compound & space group & case & theory & result & experimental value \\
\hline
InTi$_{2}$N MAX phase & - & P = 3 GPa & PBEsol & a-axis length 3.033 angstrom; c-axis length 13.82 angstrom; theoretical density 6.774 g/cm3; average nearest-neighbour interatomic distance 2.285 angstrom; shortest N–neighbor distance in the first coordination shell 2.070 angstrom; distance from N to its farthest first-shell neighbor 2.070 angstrom & InTi2N (hexagonal, P63/mmc) at ambient pressure: a = 3.07, c = 13.97 Å, density 6.54 g/cm³ (X-ray density) \\
quartz (silicon dioxide) & P3$_{2}$21, No. 154 & [0001] axis strained uniaxially by -3.6% & PBE & lowest zone-center optical phonon frequency (negative if imaginary) 116.1 cm⁻¹; mean electronic dielectric constant ε$_{∞}$ 2.451 & unstrained SiO2 (α-quartz, P3121): electronic permittivity 2.4 \\
double perovskite cesium silver indium bromide & - & P = 4.5 GPa & PBEsol & a-axis length 10.51 angstrom; theoretical density 5.542 g/cm3; average nearest-neighbour interatomic distance 2.838 angstrom; shortest Cs–neighbor distance in the first coordination shell 3.715 angstrom; distance from Cs to its farthest first-shell neighbor 3.715 angstrom; relative volume variation -10.79 % & Cs2AgInBr6 (cubic double perovskite, Fm-3m) at ambient pressure: a = 11 Å (powder, XRD) \\
ZnCd3Te4 & P-43m & -3.6% uniaxial strain along [110] & LDA & theoretical density 6.093 g/cm3; average nearest-neighbour interatomic distance 2.667 angstrom; shortest Zn–neighbor distance in the first coordination shell 2.602 angstrom; distance from Zn to its farthest first-shell neighbor 2.619 angstrom; avg. transverse strain ε$_{T}$ 1.185 % & - \\